{"compound": "Bi2Sb2Te5Se", "system": "2D sheet", "method": "LAK", "remark": "doubtful", "conduction band minimum below the vacuum level [eV]": 4.38}
{"compound": "4Ha-NbSe2", "system": "2D sheet, 1 layer thick", "method": "rev-vdW-DF2", "average DOS within approximately ±0.2 eV of the Fermi level [states/eV per atom]": 0.933}
{"compound": "BiSbSTe2", "space_group": "No. 12", "system": "2D sheet, 1 layer thick", "method": "PBE+D3(BJ)", "enthalpy of formation [eV atom⁻¹]": -0.19}
{"compound": "YZrPt2(010) slab", "space_group": "No. 38", "system": "5.3 Å thick layer", "method": "PW91", "work function φ [eV]": 3.25}
{"compound": "TiSSe", "space_group": "No. 156", "system": "2D sheet, 2-layer", "method": "DFT (LDA)", "average DOS within approximately ±0.2 eV of the Fermi level [states/eV per atom]": 0.251}
{"compound": "InAlP2", "space_group": "No. 156", "method": "PW91", "computed min. direct gap [eV]": 1.611, "measured": "Al0.5In0.5P (alloy, F-43m): smallest direct gap 2.61 eV (film, 6e+17 carriers per cm³, p-type cladding layer in laser structure, photoreflectance)"}
{"compound": "Ni", "system": "thin film exposing the (0001) face, approximately 12 Å thick", "method": "DFT (LDA)", "work function φ [eV]": 5.50}
{"compound": "MnBi2Te4", "space_group": "No. 166", "system": "2D sheet, 2-layer", "method": "optB88-vdW", "largest on-site spin moment [μB]": 4.352}
{"compound": "FePdNi(010) slab", "space_group": "No. 44", "system": "8.8 Å thick layer", "method": "DFT (LDA)", "net magnetic moment μ [μB per atom]": 1.31}
{"compound": "Al4As3Sb", "space_group": "R3m", "method": "DFT-PBE", "lowest Γ-point phonon frequency excluding acoustic modes (imaginary reported as negative) [1/cm]": 48.17}
{"compound": "CdZnCl4", "space_group": "No. 12", "system": "2D sheet, 2-layer", "method": "PBEsol+D3(BJ)", "conduction band minimum below the vacuum level [eV]": 3.71}
{"compound": "AuCuSn2", "space_group": "No. 156", "method": "DFT-PBE", "enthalpy of formation [eV atom⁻¹]": -0.12}
{"compound": "MgCd2Te3", "space_group": "P3m1", "system": "(11-20) surface, 9.3 Å film", "method": "HSE06@PBE", "computed min. direct gap [eV]": 2.343}
{"compound": "Sb2Se3", "space_group": "No. 62", "system": "2D sheet, 1 layer thick", "method": "DFT-HSE06", "IP [eV]": 5.57, "measured": "Sb2Se3 (orthorhombic, Pbnm setting, Pnma): ionisation energy 5.13 eV ((100) face, XPS valence band edge and secondary electron cut-off)"}
{"compound": "CrFeO3", "space_group": "No. 155", "method": "DFT-PBE", "largest on-site spin moment [μB]": 3.689}
{"compound": "Sc3Al2N5", "space_group": "No. 12", "method": "DFT-r2SCAN", "orientationally averaged effective hole mass (harmonic average) [m_0]": 0.439}